[GGA-PBEsol] C1 N2 Zr3 (space group #164), under uniaxial strain of +0.75% in the [1-100] direction: volume = 12.2 Å³ per atom
[GGA-PBEsol] Al1 As1 In2 Sb2 (space group #12): computed band gap = 0.00 eV
[PW91] TaW5N6 (space group P-6m2): density of states within about 0.4 eV of the Fermi level = 0.478 states/eV per atom
[DFT-LDA] stannite Cu2ZnGeTe4: lowest optical phonon at the zone centre (negative if imaginary) = 53.75 cm⁻¹
[GGA-PBEsol] Ir1 Sb1 Se1 (space group #29), in the IrSbS lattice (remark: doubtful): static dielectric constant = 22.1
[revPBE] Cr (space group #229) (remark: doubtful): density of states within about 0.2 eV of the Fermi level = 0.705 states/eV per atom, mean Fermi velocity = 5.145 10⁵ m/s, shear modulus (Hill average) = 125.1 GPa, Young's modulus (Hill average) = 321.4 GPa, elastic constant C11 = 478.0 GPa, elastic constant C12 = 133.8 GPa; vs experiment: shear modulus = 115.4 GPa, Young's modulus = 279 GPa (bcc), C11 = 350 GPa (single crystal, 300 K), C12 = 67.8 GPa (bcc, single crystal, 298 K, adiabatic)
[B3LYP] ordered MoS1.5Te0.5 (space group #156), under uniaxial strain of +1.5% in the [0001] direction: computed smallest direct gap = 1.769 eV
[DFT-LDA] PtAu (space group Pm-3m): formation energy = 0.12 eV per atom
[GGA-PBE] Co1 Ru2 Sn1 (space group #225): magnetic moment = 0.66 μB per atom
[GGA-PBE] Ta2 Zr1 (space group #139), under uniaxial strain of +1.5% in the [001] direction: volume = 19.9 Å³ per atom
[GGA-PBEsol] C1 Hf1 N1 Zr1 (space group #156), under uniaxial strain of +1.2% in the [1-100] direction: density of states within about 0.2 eV of the Fermi level = 0.323 states/eV per atom, mean Fermi velocity = 5.022 10⁵ m/s, energy relative to the unstrained cell = 2.203 meV/atom, uniaxial stress, positive in tension = 5.002 GPa
[GGA-PBE] Hf2N2O (space group Cmc21): formation energy = -2.08 eV per atom